{"compound": "Na3As-type Rb3Sb", "system": "-1.2% biaxial strain in the (0001) plane", "method": "DFT (PBEsol)", "remark": "doubtful: the gap is so narrow that the bands may be crossed or inverted", "calculated smallest direct gap [eV]": 0.288, "experiment": "Rb3Sb (cubic, Li3Bi type, Fm-3m): band gap 1.0 eV (p-type)"}
{"compound": "ordered Ge0.5Si0.5O2", "space_group": "Pc, no. 7", "system": "+1.5% biaxial strain in the (001) plane", "method": "DFT (LDA)", "calculated smallest direct gap [eV]": 4.601}
{"compound": "ordered Hf0.5Zr0.5O2", "space_group": "Cmmm, no. 65", "system": "at 12 GPa", "method": "HSE06@PBE", "calculated smallest direct gap [eV]": 5.834}
{"compound": "ZnTe", "space_group": "F-43m, no. 216", "system": "+1% biaxial strain in the (001) plane", "method": "r2SCAN+D3(BJ)", "calculated smallest direct gap [eV]": 1.857, "experiment": "unstrained ZnTe (zincblende, F-43m): band gap 2.3 eV"}
{"compound": "CsRbF2", "space_group": "P4/mmm", "method": "GW (G₀W₀@PBE)", "calculated smallest direct gap [eV]": 8.224}
{"compound": "SnSe2", "space_group": "Fd-3m, no. 227", "method": "HSE06@PBE", "calculated smallest direct gap [eV]": 1.167, "experiment": "SnSe2 (phase not stated): smallest direct gap 1.97 eV (single crystal, 77 K, allowed direct transitions, n-type, optical absorption)"}
{"compound": "berlinite (AlPO4)", "space_group": "P3121, no. 152", "system": "+1.5% uniaxial strain along [11-20]", "method": "DFT (PBEsol)", "calculated smallest direct gap [eV]": 5.711}
{"compound": "ordered Cd0.5Zn0.5O", "space_group": "P3m1, no. 156", "system": "+2% biaxial strain in the (0001) plane, other dimensions held", "method": "hybrid DFT (HSE06)", "calculated smallest direct gap [eV]": 1.470}
{"compound": "rock-salt BaS", "space_group": "Fm-3m", "system": "+2% uniaxial strain along [110], other dimensions held", "method": "GW (G₀W₀@LDA)", "calculated smallest direct gap [eV]": 3.641, "experiment": "unstrained BaS (NaCl type, Fm-3m): smallest direct gap 3.94 eV (single crystal, 2 K, direct gap at X point)"}
{"compound": "CdSn5O6", "system": "sheet, on the lattice of MgSn5O6", "method": "PBE0@PBE", "calculated smallest direct gap [eV]": 3.153}
{"compound": "Cs4SnPb3Br12", "space_group": "Im-3m, no. 229", "method": "HSE06@PBE", "calculated smallest direct gap [eV]": 1.775}
{"compound": "HfZrSi2O8", "space_group": "I-4", "method": "HSE06@PBE", "calculated smallest direct gap [eV]": 6.609}
{"compound": "W2MoS6", "system": "sheet, +2.4% uniaxial strain in its plane, at right angles to a shortest lattice vector", "method": "DFT (PBEsol)", "calculated smallest direct gap [eV]": 1.745}
{"compound": "4H-GeC", "system": "-2% biaxial strain in the (0001) plane", "method": "hybrid DFT (HSE06)", "calculated smallest direct gap [eV]": 4.707}
{"compound": "Sn2GeSiO8", "space_group": "Cmm2", "system": "+2% biaxial strain in the (001) plane, other dimensions held", "method": "HSE06@PBE", "calculated smallest direct gap [eV]": 2.607}
{"compound": "LaNbO4", "space_group": "P-4m2, no. 115", "system": "on the lattice of LuNbO4", "method": "B3LYP", "calculated smallest direct gap [eV]": 3.120, "experiment": "LaNbO4 (C2/c): optical gap 4.35 eV (from a fit that allows for excitons, at an unstated temperature, by diffuse reflectance, on a powder)"}
{"compound": "4H-SiC", "system": "-1% biaxial strain in the (11-20) plane", "method": "GW (G₀W₀@PBEsol)", "calculated smallest direct gap [eV]": 4.292, "experiment": "unstrained SiC (3C, F-43m): smallest direct gap 6.0 eV (298 K)"}
{"compound": "Cu2S", "space_group": "Pn-3m, no. 224", "method": "GW (G₀W₀@PBE)", "calculated smallest direct gap [eV]": 1.795, "experiment": "Cu2S (γ): smallest direct gap 1.83 eV (film, 300 K, transmission and reflection)"}
{"compound": "Cd3ZnSe3Te", "space_group": "P3m1", "method": "hybrid DFT (HSE06)", "calculated smallest direct gap [eV]": 1.522}
{"compound": "AlInGa6As8", "space_group": "I-42m", "method": "HSE06@PBE", "calculated smallest direct gap [eV]": 1.450}
{"compound": "ordered Mo0.5W0.5S2", "space_group": "P-6m2, no. 187", "method": "GLLB-SC", "calculated smallest direct gap [eV]": 1.831, "experiment": "Mo0.5W0.5S2 (alloy, P63/mmc): smallest direct gap 1.86 eV (300 K, A exciton transition energy, exciton binding not added)"}
{"compound": "BaTiO3", "space_group": "Pm-3m, no. 221", "system": "on the lattice of PbTiO3", "method": "GW (G₀W₀@PBE)", "calculated smallest direct gap [eV]": 3.281, "experiment": "unstrained BaTiO3 (Pm-3m): band gap 3.41 eV (thermal gap from high-temperature equilibrium conductivity (above 600 C), conductivity minimum vs PO2)"}
{"compound": "chalcopyrite ZnGeAs2", "method": "DFT (PBEsol)", "calculated smallest direct gap [eV]": 0.166, "experiment": "band gap 1.15 eV"}
{"compound": "Li3VO4", "space_group": "Pmn21, no. 31", "system": "at 3 GPa", "method": "DFT (PBE)", "calculated smallest direct gap [eV]": 4.080, "experiment": "Li3VO4 (Pmn21) at ambient pressure: optical gap 3.87 eV (single crystal, UV-visible transmission edge)"}
{"compound": "ordered Ge0.875Si0.125", "space_group": "Pmm2, no. 25", "method": "hybrid DFT (HSE06)", "remark": "doubtful: the step to a band edge, which was taken from another method's bands, may not hold here", "calculated smallest direct gap [eV]": 1.130}
{"compound": "Bi3SbS3Te3", "system": "sheet, -1% biaxial strain in its plane", "method": "PBE+D3", "calculated smallest direct gap [eV]": 1.152}
{"compound": "α-Ga2O3", "space_group": "R-3c, no. 167", "system": "+2.4% uniaxial strain along [0001]", "method": "PBEsol+D3(BJ)", "calculated smallest direct gap [eV]": 2.328, "experiment": "unstrained Ga2O3 (corundum, R-3c): smallest direct gap 5.32 eV"}
{"compound": "t-ZrO2", "system": "+2.4% uniaxial strain along [001]", "method": "HSE06@PBE", "calculated smallest direct gap [eV]": 6.238, "experiment": "ZrO2 (tetragonal, P42/nmc): smallest direct gap 5.87 eV (film, nanostructure, 5 nm layers in Al2O3 nanolaminate, Al2O3 absorption subtracted, optical transmission and reflection)"}
{"compound": "BaPbZr2O6", "space_group": "Pmm2, no. 25", "method": "LAK", "calculated smallest direct gap [eV]": 4.167}
{"compound": "TaVO5", "space_group": "I4mm", "system": "on the lattice of TaNbO5", "method": "DFT (PBEsol)", "remark": "doubtful: the gap is so narrow that the bands may be crossed or inverted", "calculated smallest direct gap [eV]": 0.041}
{"compound": "wolframite-type MgWO4", "space_group": "P2/c, no. 13", "system": "-3% biaxial strain in the (010) plane, other dimensions held", "method": "HSE06@PBE", "calculated smallest direct gap [eV]": 5.197, "experiment": "unstrained MgWO4 (wolframite, P2/c): band gap 4.06 eV (direct, optical absorption)"}
{"compound": "chalcopyrite-type ZnSnSb2", "method": "hybrid DFT (HSE06)", "calculated smallest direct gap [eV]": 0.586, "experiment": "band gap 0.4 eV"}